DFT results

| Formula | Space group | Case | Functional | Remark | Result | measured |
|---|---|---|---|---|---|---|
| MgCdSn₂O₆ | R3 | - | WC | - | CBM effective mass 0.22 m_0 | - |
| SnSi₃ | P4̄m2 | antimony-for-tin substitution (SbSn), 1-in-8 replacement | r²SCAN | - | substitution energy 0.7 eV | - |
| Sn₃Si₅Ge₄ | P31m | - | r²SCAN | - | density 4.457 g/cm3; mean NN distance 2.470 Å; unit cell dimension a 7.071 Å; lattice parameter c 6.772 Å; average bond length from Ge to its 4 closest atoms 2.486 Å; average bond length from Si to its 4 closest atoms 2.508 Å | - |
| In₃NP₂ | P3m1 | silicon-for-nitrogen substitution (SiN), 1-in-4 replacement | PET-MAD-S 1.6 (machine-learned potential) | - | substitution energy 0.3 eV | - |
| orthorhombic tridymite (SiO2) | C2221 | (110) surface, 13.1 Å film | PBE | doubtful: it includes the strain energy of another functional's geometry | surface energy σ 1.7 J m⁻² | SiO2 (amorphous): mean surface energy 0.26 J/m² (296 K, total surface energy (enthalpy), heat of solution) |
| C16 Zr₂Fe | - | - | PBEsol | - | density of states N(E) averaged over approximately EF ± 0.4 eV 1.096 states/eV per atom | - |
| Ni₂TlS₂ | I4/mmm | (101)-oriented surface, film 3.6 angstroms in thickness | PBEsol | - | electron work function 4.7 eV | - |
| Bi3SbTe6 | Pm | sheet, 1 layer | HSE06@PBE | - | calculated E_gap 1.3 eV | - |
| TiCuAl₄ | Cmmm | iron-for-copper substitution (FeCu), 1-in-4 replacement | PBEsol | - | density of states N(E) averaged over approximately EF ± 0.4 eV 0.502 states/eV per atom | - |
| GeBi₂Te₄ | R3̄m | nanosheet, 2-layer | rev-vdW-DF2 | - | calculated E_gap 0.6 eV | bulk GeBi2Te4 (R-3m): band gap 0.2 eV |
| Ni2Ge | P63/mmc | (11-20) surface, 6.0 Å film | revPBE | - | surface energy σ 1.4 J m⁻² | - |
| ThGaSi | I4̄m2 | (100)-oriented surface, film 8.3 angstroms in thickness | PBEsol | - | electron work function 3.9 eV | - |
| Hf₄PtCd | C2/m | - | r²SCAN | - | density of states N(E) averaged over approximately EF ± 0.2 eV 0.547 states/eV per atom | - |
| BN | P-6m2 | C substituting for N (site 1 of 2), 1 in 24 | r2SCAN+rVV10 | - | total magnetization of the cell 1 μB; max. atomic spin moment ms 0.231 μB | - |
| Ge₃C | P3m1 | (112̄0)-oriented surface, film 9.1 angstroms in thickness | LDA | doubtful | density of states N(E) averaged over approximately EF ± 0.2 eV 0.146 states/eV per atom | - |
| SnSSe | C2/m | nanosheet, 1L | PBE+D3(BJ) | - | E_f -0.4 eV per atom | - |